First-principles data

Ti4O7 (space group P-1) / GGA-PBE / spin magnetic moment μS on the titanium atom: 0.28 μ_B
LaPO4 (space group P21/c) / rVV10 / volume: 13 Å³ per atom [experiment: volume 12.79 Å³/atom (diffraction)]